Computed values

compound	symmetry	case	theory	remark	result	measured
GeBi4Te7	P-3m1	at 3 GPa	LDA	-	mean electron effective mass 0.10 electron masses	GeBi4Te7 (P-3m1): electron mass 0.27 m_e (conductivity mass, strongly degenerate n-type, reflectivity)
Al2NP	R3m	-	PBE0	-	computed smallest direct gap 0.875 eV	-
Ga3Al2Sb3Bi2	R3m	-	PBEsol	-	volume 30.0 Å³ per atom	-
NbO6Pb2Y	P4/mmm	-	r²SCAN	-	volume 14.7 Å³ per atom	-
Li2GeTeO6	R3	-1.5% biaxial strain in the (11-20) plane	HSE06@PBE	-	computed smallest direct gap 3.463 eV	unstrained Li2GeTeO6 (R3): band gap 4.65 eV (powder, diffuse reflectance)
CoFeNi2	Pmm2	+0.5% [001] uniaxial strain	LDA	-	volume 10.2 Å³ per atom	-
Sb3ScSe4Te2	R3m	-	PET-OMAD-S+D3(BJ) (machine-learned potential)	-	volume 25.6 Å³ per atom	-
AlGa2Sb3	I-4m2	(001)-plane biaxial strain: -1%	PBEsol	-	volume 28.5 Å³ per atom	-
TiWC	P3m1	at 5 GPa	PBEsol	-	density of states within about 0.2 eV of the Fermi level 0.341 states/eV per atom; mean Fermi velocity 2.233 10⁵ m/s	-
Sn3Ge4S7	C2/m	-	PBE	-	volume 22.1 Å³ per atom	-
HgMgO4Zn2	Pm	-	PBEsol	-	formation energy -1.45 eV per atom	-
hexagonal BN	-	-1% [1-100] uniaxial strain	rev-vdW-DF2	-	mean transverse strain 0.086 %	-
Ba2O6PbZr	P4/mmm	(001)-plane biaxial strain: +1.5%	PBE	-	strain normal to the (001) plane -0.812 %	-
Al3CoCu	P3m1	-	PET-OMat-S (machine-learned potential)	without LO-TO splitting	highest zone-center phonon frequency 369 cm⁻¹	-
SeTe3TiW	P3m1	under 2 GPa	rev-vdW-DF2	-	computed band gap 0.00 eV	-
Si3Sn	P-3m1	(10-10)-plane biaxial strain: -1.5%	PBEsol	-	lattice constant c 13.14 Å; density 3.698 g/cm³; mean distance to the nearest neighbour 2.395 Å; shortest distance from Si to its first shell of neighbours 2.335 Å; longest distance from Si to its first shell of neighbours 2.569 Å; strain normal to the (10-10) plane 0.920 %	-
Cd4SSeTe2	R3m	(0001)-plane biaxial strain: +3%	PBEsol	doubtful: the gap is so narrow that the bands may be crossed or inverted	computed band gap 0.09 eV	-
CdMg3O6Zn2	P3m1	-	SevenNet-l3i5 (machine-learned potential)	without LO-TO splitting	highest zone-center phonon frequency 587 cm⁻¹	-
Co2IrNiSi4	Pm	-	PBE	doubtful: it includes the strain energy of another functional's geometry	formation energy -0.50 eV per atom	-
CuSe	P42/mmc	-	MACE-MPA-0 (machine-learned potential)	-	shear modulus (Hill average) 9.46 GPa; Young's modulus (Hill average) 26.97 GPa; elastic constant C11 82.46 GPa; elastic constant C12 24.41 GPa; elastic constant C13 65.41 GPa; elastic constant C33 144.4 GPa	-
AlInN3Sc	Imm2	-1.5% [100] uniaxial strain	LDA	-	computed band gap 1.70 eV	-
FePtPdNi	Pmmm	-0.75% biaxial strain in the (010) plane	LAK	-	computed band gap 0.00 eV	-
SrO	P4/nmm	-	r2SCAN+rVV10	-	computed band gap 4.14 eV	SrO (Fm-3m): band gap 5.8 eV
Al2Ga2Pd15V	P4/mmm	-	PBE	-	volume 14.9 Å³ per atom	-